Task: estimate the HSE result for the $\mathrm{Sb_{P}}^{0}$ defect (next to 2 Al and 2 Ga) in ordered Ga$_{0.75}$Al$_{0.25}$P$_{0.5}$Sb$_{0.5}$ in Pmm2, orthorhombic (supercell of 32 atoms).
Answer: computed widest gap near the Fermi level 0.995 eV and computed gap between filled and empty levels 0.995 eV

When undoped Sc2S3 (Fddd) is measured, the band gap is 2.53 eV (powder, diffuse reflection spectroscopy).
Task: estimate the GGA-PBEsol result for the $\mathrm{Sb_{Sc}}$ defect (site 1 of 2) in Sc$_{2}$S$_{3}$ in Fddd, orthorhombic (sublattice concentration 1/16).
Answer: computed widest gap near the Fermi level 0.762 eV and computed gap between filled and empty levels 0.762 eV

Task: estimate the HSE result for the $\mathrm{In_{Pb}}$ defect (next to 6 Se) in ordered PbS$_{0.4}$Se$_{0.6}$ in C2/m, monoclinic (sublattice concentration 1/15).
Answer: computed widest gap near the Fermi level 0.737 eV and computed gap between filled and empty levels 0.000 eV

Q: What does HSE give for LiGaSi$_{2}$O$_{6}$ in C2/c, monoclinic?
A: The computed widest gap near the Fermi level is 6.480 eV and the computed gap between filled and empty levels is 6.480 eV.

Q: What does r²SCANh give for Ba$_{3}$W$_{2}$O$_{9}$ in R$\bar{3}$m, rhombohedral?
A: The computed widest gap near the Fermi level is 3.944 eV and the computed gap between filled and empty levels is 3.944 eV.

Task: estimate the N12 result for the $\mathrm{v_{Ca}}^{0}$ defect in NaCaCoH$_{6}$ in F$\bar{4}$3m, cubic (supercell of 36 atoms).
Answer: computed widest gap near the Fermi level 1.758 eV and computed gap between filled and empty levels 0.000 eV

Task: estimate the HSE result for the $\mathrm{v_{I}}^{0}$ defect in Rb$_{4}$AuICl$_{2}$ in P2/m, monoclinic (supercell of 32 atoms).
Answer: computed widest gap near the Fermi level 2.881 eV, computed gap between filled and empty levels 0.563 eV, net spin moment of the cell 1 μB and largest spin moment on one atom 0.009 μB

Task: estimate the HSE result for the $\mathrm{v_{Si}}^{0}$ defect in MgY$_{2}$SiO$_{6}$ in R$\bar{3}$, rhombohedral (supercell of 40 atoms).
Answer: computed widest gap near the Fermi level 4.777 eV, computed gap between filled and empty levels 0.000 eV, net spin moment of the cell 4 μB and largest spin moment on one atom 0.575 μB

Task: estimate the HSE06+D3(BJ) result for the $\mathrm{Sb_{Se}}$ defect (site 6 of 7) in ordered Sn$_{0.75}$Ge$_{0.25}$S$_{0.25}$Se$_{1.75}$ in Cm, monoclinic (sublattice concentration 1/21).
Answer: computed widest gap near the Fermi level 0.314 eV and computed gap between filled and empty levels 0.000 eV

In experiments on Cu3N (Pm-3m), the band gap is 1.75 eV.
Task: estimate the HSE result for anti-ReO3 Cu$_{3}$N.
Answer: computed widest gap near the Fermi level 0.912 eV and computed gap between filled and empty levels 0.912 eV

Task: estimate the HSE result for the $\mathrm{Nb_{V}}$ defect in SrVSi$_{2}$O$_{7}$ in P2$_{1}$/m, monoclinic (sublattice concentration 1/4) (remark: doubtful: the run may have ended in a false, metastable or unconverged electronic or spin state).
Answer: computed widest gap near the Fermi level 2.196 eV, computed gap between filled and empty levels 2.196 eV and net spin moment of the cell 2 μB

Task: estimate the DFT-LDA result for YCd2SbO6 in R3.
Answer: computed widest gap near the Fermi level 1.779 eV and computed gap between filled and empty levels 1.779 eV